First-principles data

DFT (r2SCAN) gives CrRu$_2$ (Cm) a volume per atom of 13 Å³ per atom.
r2SCAN+U gives Fe$_3$Li$_2$O$_{14}$P$_4$ (P2$_1$/c) a volume per atom of 11 Å³ per atom.
DFT (r2SCAN) gives B$_4$O$_7$Rb$_2$ (P$\bar{1}$) a volume per atom of 13 Å³ per atom. Measurements on it find a volume of 12.80 Å³/atom (diffraction).
r2SCAN+rVV10 predicts that Cu$_2$PaRb$_2$Te$_4$ (C2/m) has a volume per atom of 31 Å³ per atom.